In experiments on Rb2PtI6 (Fm-3m), the band gap is 1.33 eV (powder).
Task: estimate the QSGW with the vertex result for vacancy-ordered double perovskite rubidium hexaiodoplatinate.
Answer: QP energy gap at the vertex-corrected QSGW level 1.84 eV and smallest direct gap in vertex-corrected quasiparticle self-consistent GW 1.84 eV

Measurements on BP (F-43m) find a band gap of 2.1 eV (zincblende, 300 K). Measurements on BP (F-43m) find a smallest direct gap of 4.25 eV (film, photo- and electroreflectance).
Task: estimate the QSGW with the vertex result for zinc-blende boron phosphide.
Answer: QP energy gap at the vertex-corrected QSGW level 2.25 eV and smallest direct gap in vertex-corrected quasiparticle self-consistent GW 4.61 eV